PBEsol run on Ni₇Pd₅ (Cmmm), fixed Co₅Ni₇ cell finished: net spin moment = 0.49 μB per atom
r2SCAN run on Pd₃Co₂Fe₂ (R3m), +1.6% (0001) biaxial strain finished: net spin moment = 1.54 μB per atom
LDA run on Ni₄Pt₃Mn (P4/mmm), +0.5% (001) biaxial strain (remark: not the ground state) finished: net spin moment = 0.59 μB per atom
rMGGAC run on PtCo₇ (Fm-3m), +2% (001) biaxial strain (remark: doubtful: the cells may be in different spin or electronic states, so their differences needn't come from the stated change) finished: net spin moment = 1.73 μB per atom
optB88-vdW run on IrMnO₄ (P2₁) finished: net spin moment = 0.36 μB per atom
LDA run on nickel gallium sulfide (C2/m), -4.5% (001) biaxial strain finished: net spin moment = 0.00 μB per atom
TPSS run on Pb2FeNbO6 (Fm-3m) (remark: not the ground state) finished: net spin moment = 0.50 μB per atom
LDA run on MoZrTi₂S₈ (P2/m), uniaxial strain ∥ [100]: -2.25% finished: net spin moment = 0.00 μB per atom
LDA run on MnCo2Ge (Fm-3m) finished: net spin moment = 1.25 μB per atom [lab value: saturation moment per atom 1.278 μB (saturation magnetisation)]
LDA+U run on ZnSc₂GdN (P4/mmm), under 7.5 GPa pressure finished: net spin moment = 1.48 μB per atom
r2SCAN run on AlRuBi₂O₆ (R-3), +0.5% (0001) biaxial strain finished: net spin moment = 0.10 μB per atom
WC run on Mn2HgGa (P4/mmm) finished: net spin moment = 1.39 μB per atom
MGGAC run on NiTeBr (R3m), fixed RhTeBr cell finished: net spin moment = 0.33 μB per atom
OFR2 run on Co₂Ca₂O₅ (P4/mmm) (remark: not the ground state; doubtful) finished: net spin moment = 0.31 μB per atom
MS-PBEl run on V4Se7S (P3m1), spins ferromagnetic finished: net spin moment = 0.36 μB per atom
LDA run on VMnGaC (P-3m1) finished: net spin moment = 0.47 μB per atom
PBEsol run on NiCoAu₅Fe₃ (Pm), fixed Fe₃Pt₅CoNi cell finished: net spin moment = 1.06 μB per atom
vdW-DF-C09 run on manganese(III) oxide (R-3) finished: net spin moment = 0.00 μB per atom
r²SCAN+SOC run on FeBaTeO₆ (P312) finished: net spin moment = 0.22 μB per atom
AM05 run on CrRh2S4 (Fd-3m) finished: net spin moment = 0.00 μB per atom
r2SCAN run on Co6BSnPb (P4/nmm) finished: net spin moment = 0.81 μB per atom
PBEsol run on chromium(III) oxychloride, nanosheet, in-plane uniaxial ε = +0.5%, ⊥ shortest lattice translation finished: net spin moment = 1.00 μB per atom
PBEsol run on NiRh3Co4 (P4mm), -2.25% uniaxial strain along [110] finished: net spin moment = 0.92 μB per atom
r2SCAN run on Mn₃Co₄Fe₃ (P3m1) finished: net spin moment = 2.68 μB per atom
LDA run on Ru₆Mn₃CrNb₂ (C2/m) finished: net spin moment = 1.01 μB per atom
MS1 run on iron monoboride (Pnma), FM configuration finished: net spin moment = 0.61 μB per atom [lab value: FeB (Pnma): saturation moment per atom 0.56 μB (extrapolated to 0 K)]
LDA+U run on PuNaCO₅ (P6₃/mmc), +3.6% (11-20) biaxial strain finished: net spin moment = 0.38 μB per atom
r2SCAN run on Fe₇Nb₆ (R-3m), under 4 GPa pressure finished: net spin moment = 0.89 μB per atom
r²SCAN-L run on Au₂U (Cmmm), +2% (001) biaxial strain finished: net spin moment = 0.00 μB per atom
mBEEF run on Ga₄Ni₅Mn (P4/mmm), fixed MnNi₅Al₄ cell finished: net spin moment = 0.46 μB per atom
PBE+U run on NiAg₆O₄ (P6₃mc) finished: net spin moment = 0.00 μB per atom
r²SCAN+rVV10 run on TiMoReSe6 (P3m1) finished: net spin moment = 0.08 μB per atom